Crystal, Symmetry, Theory, Theoretical bandgap [eV], expt.
lithium metavanadate (LiVO₃), P2₁, HSE06 hybrid DFT, 3.36, "LiVO3 (C2/c): band gap 3.1 eV (powder, 295 K, diffuse reflectance)"
ordered Ge₁.₅Si₀.₅Te₃, R-3, HSE06 hybrid DFT, 1.77, -